CePt (Cmcm): theory against experiment

Formation energy
- calculated, SCAN: -1.303 eV/atom
- calculated, LDA: -0.942 eV/atom
- calculated, PET-OMat (a learned potential that was trained on PBE), at its own relaxed structure and not DFT's: -1.08 eV/atom
- calculated, HSE06: -1.302 eV/atom
- calculated, r2SCAN: -1.208 eV/atom
- calculated, revTPSS: -0.892 eV/atom
- calculated, rev-vdW-DF2: -1.057 eV/atom
- calculated, HSEsol: -1.275 eV/atom
- calculated, r2SCAN+rVV10, corrected for spin-orbit coupling: -1.112 eV/atom
- calculated, PBE: -1.064 eV/atom
- calculated, PBEsol: -0.964 eV/atom
- calculated, RPBE: -1.1 eV/atom
- calculated, PET-OMATPES (a learned potential that was trained on r2SCAN), at its own relaxed structure and not DFT's: -1.226 eV/atom
- calculated, HSE06, corrected for spin-orbit coupling: -1.267 eV/atom
- experiment: -207.6 kJ/mol, or -1.076 eV/atom (formation enthalpy, 298 K, high temperature calorimetry)

Volume
- calculated, AM05: 22.47 Å³/atom
- calculated, PBEsol: 22.44 Å³/atom
- calculated, revPBE+D3: 22.39 Å³/atom
- calculated, PBE: 23.69 Å³/atom
- calculated, PBE0: 24.63 Å³/atom
- calculated, RPBE: 24.36 Å³/atom
- calculated, r2SCAN: 24.11 Å³/atom
- calculated, r2SCAN+rVV10: 23.64 Å³/atom
- calculated, r2SCAN+D4: 23.84 Å³/atom
- calculated, HSE06: 24.58 Å³/atom
- calculated, LDA: 22 Å³/atom
- calculated, PET-OMATPES (a learned potential that was trained on r2SCAN), at its own relaxed structure and not DFT's: 24.13 Å³/atom
- calculated, r2SCANh: 24.49 Å³/atom
- calculated, vdW-DF-cx: 22.7 Å³/atom
- experiment: 23.78 Å³/atom (diffraction)

Band gap
- calculated, LDA: 0.00 eV
- calculated, rSCAN: 0.00 eV
- calculated, PBE: 0.00 eV
- calculated, PBEsol: 0.00 eV
- calculated, AM05: 0.00 eV
- calculated, r2SCAN: 0.00 eV
- experiment: 0 eV (CrB type, a metal, no gap)